Calculated properties

formula, symmetry, system, method, remark, result, measured
In2Ga3AlSb6, #156, -, PET-OMAD-S+D3(BJ) (machine-learned potential), -, shear modulus (Hill average) 23.26 GPa; Young's modulus (Hill average) 60.52 GPa; elastic constant C11 85.87 GPa; elastic constant C12 34.77 GPa; elastic constant C13 29.46 GPa; elastic constant C33 96.54 GPa, -
LiAsSe2, #166, -, GGA-PBEsol, -, shear modulus (Hill average) 32.26 GPa; Young's modulus (Hill average) 79.16 GPa; elastic constant C11 110.3 GPa; elastic constant C12 26.74 GPa; elastic constant C13 25.29 GPa, -
Sn5SeTe4, #139, -, MACE-MPA-0 (machine-learned potential), -, shear modulus (Hill average) 19.98 GPa; Young's modulus (Hill average) 51.08 GPa; elastic constant C11 64.35 GPa; elastic constant C12 41.13 GPa; elastic constant C13 9.45 GPa; elastic constant C33 96.83 GPa, -
wurtzite InAs, P63mc, -, WC, doubtful, shear modulus (Hill average) 24.98 GPa; Young's modulus (Hill average) 65.30 GPa; elastic constant C11 92.20 GPa; elastic constant C12 44.18 GPa; elastic constant C13 31.27 GPa; elastic constant C33 110.1 GPa, "InAs (F-43m): Young's modulus = 74 GPa; InAs (zincblende, F-43m): shear modulus = 31.4 GPa (isotropic polycrystal average)"
RuCuZn4, P6/mmm, -, SevenNet-0 (machine-learned potential), -, shear modulus (Hill average) 19.80 GPa; Young's modulus (Hill average) 56.18 GPa; elastic constant C11 149.4 GPa; elastic constant C12 120.2 GPa; elastic constant C13 87.94 GPa; elastic constant C33 146.8 GPa, -
CoPdGe, #129, -, PET-OMat-S (machine-learned potential), -, shear modulus (Hill average) 46.76 GPa; Young's modulus (Hill average) 127.6 GPa; elastic constant C11 189.4 GPa; elastic constant C12 121.1 GPa; elastic constant C13 140.0 GPa; elastic constant C33 262.4 GPa, -
vacancy-ordered double perovskite Cs2SnCl6, Fm-3m, -, LDA, -, shear modulus (Hill average) 9.90 GPa; Young's modulus (Hill average) 25.38 GPa; elastic constant C11 28.72 GPa; elastic constant C12 14.67 GPa; elastic constant C44 12.46 GPa, -
LiBiO3, R3c, -, MACE-MPA-0 (machine-learned potential), -, shear modulus (Hill average) 50.32 GPa; Young's modulus (Hill average) 124.9 GPa; elastic constant C11 143.4 GPa; elastic constant C12 41.23 GPa; elastic constant C13 50.04 GPa; elastic constant C33 155.4 GPa, -
HfSiO4, #3, -, GGA-PBEsol, -, shear modulus (Hill average) 19.63 GPa; Young's modulus (Hill average) 50.68 GPa; Poisson's ratio (Hill average) 0.291; longitudinal speed of sound in a polycrystal 3.708 km/s; transverse speed of sound in a polycrystal 2.013 km/s, "HfSiO4 (I41/amd): Young's modulus = 297 GPa (powder, nanoindentation)"
SnSiO4, #164, -, rigid-ion Morse (force field), -, shear modulus (Hill average) 26.78 GPa; Young's modulus (Hill average) 73.23 GPa; elastic constant C11 120.9 GPa; elastic constant C12 64.17 GPa; elastic constant C13 70.33 GPa; elastic constant C33 201.4 GPa, -
Sn2SSe, #166, on the lattice of Pb2SSe, MACE-MPA-0 (machine-learned potential), -, shear modulus (Hill average) 19.78 GPa; Young's modulus (Hill average) 49.91 GPa; elastic constant C11 58.85 GPa; elastic constant C12 19.41 GPa; elastic constant C13 25.60 GPa; elastic constant C33 55.44 GPa, -
LaIr3GeSi, #194, -, PET-OMat-S (machine-learned potential), -, shear modulus (Hill average) 97.20 GPa; Young's modulus (Hill average) 247.9 GPa; highest zone-centre vibration of the computed cell 407.9 cm⁻¹; energy relative to the P-6m2 order 7.253 meV/atom, -
tetra-auricupride (AuCu), -, -, MACE-MPA-0 (machine-learned potential), -, shear modulus (Hill average) 33.42 GPa; Young's modulus (Hill average) 92.43 GPa; elastic constant C11 162.7 GPa; elastic constant C12 110.9 GPa; elastic constant C13 124.2 GPa; elastic constant C33 141.3 GPa, "AuCu (fcc, Fm-3m): Young's modulus = 102.97 GPa (polycrystal)"
MgZnPI, #156, -, SevenNet-0 (machine-learned potential), -, shear modulus (Hill average) 8.23 GPa; Young's modulus (Hill average) 22.65 GPa; elastic constant C11 52.78 GPa; elastic constant C12 32.33 GPa; elastic constant C13 15.85 GPa; elastic constant C33 44.45 GPa, -
NaCl-type ScS, -, -, PET-OMAD-S (machine-learned potential), -, shear modulus (Hill average) 58.24 GPa; Young's modulus (Hill average) 147.4 GPa; elastic constant C11 267.4 GPa; elastic constant C12 23.61 GPa; elastic constant C44 33.74 GPa; Poisson's ratio (Hill average) 0.266, -
ZnSiO3, #8, -, SevenNet-l3i5 (machine-learned potential), -, shear modulus (Hill average) 31.86 GPa; Young's modulus (Hill average) 82.62 GPa; Poisson's ratio (Hill average) 0.296; longitudinal speed of sound in a polycrystal 5.022 km/s; transverse speed of sound in a polycrystal 2.701 km/s; elastic Debye temperature 406.7 K, -
CaAl2, #191, started as P6/mmm, PET-MAD-S 1.6 (machine-learned potential), -, shear modulus (Hill average) 38.99 GPa; Young's modulus (Hill average) 91.67 GPa; elastic constant C11 133.5 GPa; elastic constant C12 21.25 GPa; elastic constant C13 32.08 GPa; elastic constant C33 42.88 GPa, CaAl2 (Fd-3m): Young's modulus = 85.5 GPa (nanoindentation)
PbZrO3, Pm-3m, on the lattice of PbTiO3, optB88-vdW, -, shear modulus (Hill average) 117.0 GPa; Young's modulus (Hill average) 312.4 GPa; elastic constant C11 608.4 GPa; elastic constant C12 168.5 GPa; elastic constant C44 74.56 GPa, -
cubic Li3Bi, #225, -, GGA-PBE, -, shear modulus (Hill average) 21.22 GPa; Young's modulus (Hill average) 50.90 GPa; elastic constant C11 38.76 GPa; elastic constant C12 22.96 GPa; elastic constant C44 40.06 GPa, -
InN, -, -, LDA, doubtful, shear modulus (Hill average) 56.38 GPa; Young's modulus (Hill average) 150.1 GPa; elastic constant C11 230.8 GPa; elastic constant C12 119.2 GPa; elastic constant C13 98.26 GPa; elastic constant C33 241.7 GPa, "C12 = 104 GPa (298 K); InN (P63mc): C11 = 225 GPa (film, grazing-incidence inelastic x-ray scattering), C13 = 108 GPa (film, grazing-incidence inelastic x-ray scattering), C33 = 265 GPa (film, grazing-incidence inelastic x-ray scattering)"
NaLi2O3, #38, -, MACE-MPA-0 (machine-learned potential), -, shear modulus (Hill average) 15.99 GPa; Young's modulus (Hill average) 42.97 GPa; Poisson's ratio (Hill average) 0.343; longitudinal speed of sound in a polycrystal 5.641 km/s; transverse speed of sound in a polycrystal 2.757 km/s; elastic Debye temperature 412.6 K, -
L12 Cu3Ag, -, -, EAM (force field), -, shear modulus (Hill average) 48.95 GPa; Young's modulus (Hill average) 132.1 GPa; elastic constant C11 180.0 GPa; elastic constant C12 128.5 GPa; elastic constant C44 75.16 GPa; Poisson's ratio (Hill average) 0.349, -
beta-LiAl, #227, -, PET-MAD-S 1.6 (machine-learned potential), -, shear modulus (Hill average) 38.13 GPa; Young's modulus (Hill average) 89.58 GPa; elastic constant C11 72.61 GPa; elastic constant C12 32.55 GPa; elastic constant C44 58.57 GPa; Poisson's ratio (Hill average) 0.175, -
coloradoite (HgTe), -, -, GGA-PBEsol, doubtful, shear modulus (Hill average) 13.66 GPa; Young's modulus (Hill average) 36.97 GPa; elastic constant C11 52.16 GPa; elastic constant C12 36.98 GPa; elastic constant C44 20.24 GPa; Poisson's ratio (Hill average) 0.353, "shear modulus = 14.7 GPa, Young's modulus = 39.4 GPa (290 K, Hill average from single-crystal stiffnesses), C11 = 54.8 GPa (zincblende, 290 K), C12 = 38.1 GPa (zincblende, 290 K), C44 = 20.4 GPa (single crystal, 290 K), Poisson's ratio = 0.344 (isotropic average of measured elastic constants)"